Computed values

AuCrSnS3 in Cmcm by DFT-r2SCAN -> bulk modulus 63 GPa
Na2PtBr6 in R-3 by r²SCAN+rVV10 -> bulk modulus 17 GPa
monoclinic Ga2S3 in Cc by DFT-r2SCAN -> bulk modulus 38 GPa; vs expt.: bulk modulus = 49 GPa (powder, high-pressure X-ray diffraction data of Lai et al.)
In<sub>2</sub>RhBa<sub>6</sub> in #14 by DFT-r2SCAN -> bulk modulus 14 GPa